According to DD-RSH-CAM, BaH2At (space group Cm) has a calculated width of the largest electronic gap close to EF of 4.840 eV and a calculated HOMO-LUMO gap of 4.840 eV.
Experimentally, undoped KTaO3 (Pm-3m) has a band gap of 3.5 eV (powder, diffuse reflectance). At the GW (G0W0@HSE06) level, a neutral oxygen self-interstitial (O_i) in cubic potassium tantalate (40-atom cell) shows a calculated width of the largest electronic gap close to EF of 3.035 eV and a calculated HOMO-LUMO gap of 3.035 eV.
At the HSE level, a neutral selenium-on-tin antisite defect (SeSn) in K2SnSe3 (space group P-1) (36-atom cell) shows a calculated width of the largest electronic gap close to EF of 2.214 eV and a calculated HOMO-LUMO gap of 2.214 eV.
According to r²SCAN+rVV10, Bi12O6GeS11 (space group Cmm2) has a calculated width of the largest electronic gap close to EF of 0.339 eV and a calculated HOMO-LUMO gap of 0.339 eV.
At the HSE12 level, RbTlC2O6 (space group R-3) shows a calculated width of the largest electronic gap close to EF of 3.879 eV and a calculated HOMO-LUMO gap of 3.879 eV.
At the optPBE-vdW level, Ga substituting for Nb in KNbO3 (space group Amm2) (1 in 6) shows a calculated width of the largest electronic gap close to EF of 2.193 eV and a calculated HOMO-LUMO gap of 0.000 eV.
According to HSEsol, a neutral Ga-on-P antisite (site 2 of 7) in InGa2Al4P7 (space group Imm2) (28-atom cell) (remark: doubtful: a hybrid seldom loses a moment, so this one has probably kept a false state from its start) has a calculated width of the largest electronic gap close to EF of 0.843 eV, a calculated HOMO-LUMO gap of 0.000 eV, a total magnetization of the cell of 0.000 μB and a highest spin magnetic moment among all atomic sites of 0.000 μB.
At the GGA-PBEsol level, RbCrCl3 (space group P-1) (remark: not the ground state; doubtful: it relaxed to a cell whose proportions differ from the given one's by over 8%) shows a calculated width of the largest electronic gap close to EF of 0.247 eV and a calculated HOMO-LUMO gap of 0.150 eV.